Simulation summary

Within LDA, SrHgF4 (P4/mmm, No. 123) (on the lattice of CaHgF4) is found to have a calculated VBM–CBM gap of 2.40 eV.
Within HSE06, ordered TiVGe0.5Si0.5 (P4mm, No. 99) is found to have a calculated VBM–CBM gap of 0.00 eV.
MoP2 (C2/m, No. 12) (+1.5% biaxial strain in the (001) plane) was studied in AM05, where its calculated VBM–CBM gap equals 0.00 eV. Measurements on unstrained MoP2 (orthorhombic Cmc21) find a band gap of 0 eV (metallic, no gap).
Zn3Sb6Se2S (Cm) was studied in HSE06+D3(BJ), where its calculated VBM–CBM gap equals 0.49 eV.
Within M11-L, Be4CdTe5 (I-4m2, No. 119) (remark: doubtful: the k-points may have missed a band edge, or a crossing of bands) is found to have a calculated VBM–CBM gap of 2.52 eV.
γ-TaNO (-3% uniaxial strain along [001]) was studied in HSE06, where its calculated VBM–CBM gap equals 3.43 eV. Experiment gives unstrained TaNO (C2/m) a band gap of 2.03 eV (powder, optical).
Within PBEsol, BaScF5 (P4/mmm, No. 123) (on the lattice of BaYF5) is found to have a calculated VBM–CBM gap of 4.48 eV.
Within mBEEF, Cd5HgTe6 (P31m, No. 157) is found to have a calculated VBM–CBM gap of 0.80 eV.